Calculated properties

DFT-r2SCAN run on ordered HfSnS₃.₅Se₀.₅ (Cm, no. 8), uniaxial strain ∥ [001]: +3% finished: longest S–X distance (X = first-shell neighbor) = 2.652 Å, avg. transverse strain ε_T = -0.710 %
DFT-r2SCAN run on RuNiGe4 (R-3m) finished: density of states N(E) averaged over approximately E_F ± 0.2 eV = 0.425 states/eV per atom
WC run on PtGe₂ (P6/mmm, no. 191) (remark: doubtful: it includes the strain energy of another functional's geometry) finished: relative energy E_rel (reference: Pnnm structure) = 615.1 meV/atom
rigid-ion Morse (force field) run on ordered Ca₀.₅Sr₀.₅SnO₃ (P4/mmm, no. 123), P = 8 GPa (remark: without LO-TO splitting) finished: maximum zone-center phonon frequency (no LO-TO splitting) = 903 cm-1
HSE06@PBE run on ordered In₀.₂Al₀.₈P₀.₅Sb₀.₅ (Cm, no. 8) finished: computed bandgap = 1.10 eV
DFT (LDA) run on ordered Cd₀.₅Zn₀.₅O (P-4m2, no. 115), under +4.5% shear between [110] and [001] finished: average nearest-neighbor distance = 2.010 Å, minimum first-shell distance around Zn = 1.959 Å, longest Zn–X distance (X = first-shell neighbor) = 1.963 Å
MACE-MPA-0 (machine-learned potential) run on InAsO₄ (P3₁21, no. 152) finished: volume = 17.3 Å³ per atom
DFT-PBEsol run on LiBiSeTe (Pmn21), +3% uniaxial strain along [001] finished: average electron effective mass = 0.38 mₑ
EAM (force field) run on PdFe (Pm-3m), on the lattice of CoFe finished: G_Hill = 90.91 GPa, E_Hill = 251.8 GPa, C11 = 405.3 GPa, C12 = 343.4 GPa, C44 = 179.8 GPa, polycrystalline Poisson's ratio ν (Hill average) = 0.385
RPBE run on Al finished: C44 = 38.36 GPa, polycrystalline Poisson's ratio ν (Hill average) = 0.304, isotropic aggregate V_P = 6.838 km/s, transverse sound velocity v_t of the polycrystalline aggregate = 3.631 km/s, Debye characteristic temperature from elastic data = 476.4 K; vs measured: C44 = 28 GPa (fcc, single crystal, 298 K), Poisson's ratio = 0.34 (bulk), longitudinal speed of sound = 6.4 km/s (plate (bulk) velocity), transverse speed of sound = 3.08 km/s (polycrystal, 293 K), Debye temperature = 428 K (low-temperature value)
DFT-PBEsol run on AlInZn₃O₆ (R3m, no. 160), P = 7.5 GPa finished: volume = 11.3 Å³ per atom
DFT-PBE run on 2H-WSe2 (P63/mmc) finished: average electron effective mass = 0.49 mₑ
DFT-HSE06 run on ordered Cd₀.₅Zn₀.₅Se (P6₃mc, no. 186) finished: computed bandgap = 1.42 eV; vs measured: Cd0.5Zn0.5Se (alloy, F-43m): band gap = 2.1 eV (experimental value quoted from Adachi's 2009 compilation)
DFT-PBE run on Ti₂N₂O (Cmc2₁, no. 36) finished: average electron effective mass = 0.94 mₑ
WC run on rutile GeO₂ finished: computed lowest direct bandgap = 1.135 eV; vs measured: band gap = 4.68 eV (rutile)
DFT-PBE run on AgCrS2 (R3m), -0.75% uniaxial strain along [1-100] finished: largest atomic spin magnetic moment = 3.211 μ_B; vs measured: unstrained AgCrS2 (R3m): ordered moment = 2.66 μB (for Cr, 1.5 K, neutron powder diffraction)
HSE06@PBE run on OsMg₂H₆ (Fm-3m, no. 225), +2% (111) biaxial strain, out-of-plane dimension fixed finished: computed lowest direct bandgap = 4.559 eV
Stillinger-Weber (force field) run on Zn₃S₂Te (P3m1, no. 156) finished: G_Hill = 36.87 GPa, E_Hill = 99.07 GPa, C11 = 190.1 GPa, C12 = 94.74 GPa, C13 = 68.87 GPa, C33 = 131.0 GPa
DFT-PBE run on WO₃ (Cmcm, no. 63) finished: computed lowest direct bandgap = 1.762 eV; vs measured: WO3 (P21/c): smallest direct gap = 3.5 eV (direct optical gap, photoelectrochemical)
DFT-r2SCAN run on ordered CdS₀.₇₅Se₀.₂₅ (P3m1, no. 156) finished: formation energy per atom = -0.78 eV per atom
DFT-PBE run on Hg4SeTe3 (P-43m), -3.6% uniaxial strain along [111] finished: lowest zone-center optical phonon frequency (negative if imaginary) = 13.04 cm-1
DFT-PBEsol run on SnVS₂Se₂, ultrathin sheet finished: density of states N(E) averaged over approximately E_F ± 0.2 eV = 0.447 states/eV per atom
optB88-vdW run on MoW₂TaSe₈ (Pmm2, no. 25) finished: volume = 21.8 Å³ per atom
DFT-PBEsol run on ferroelectric orthorhombic HfO₂, -1.5% (001) biaxial strain finished: longest Hf–X distance (X = first-shell neighbor) = 2.195 Å, out-of-plane strain normal to (001) = 1.020 %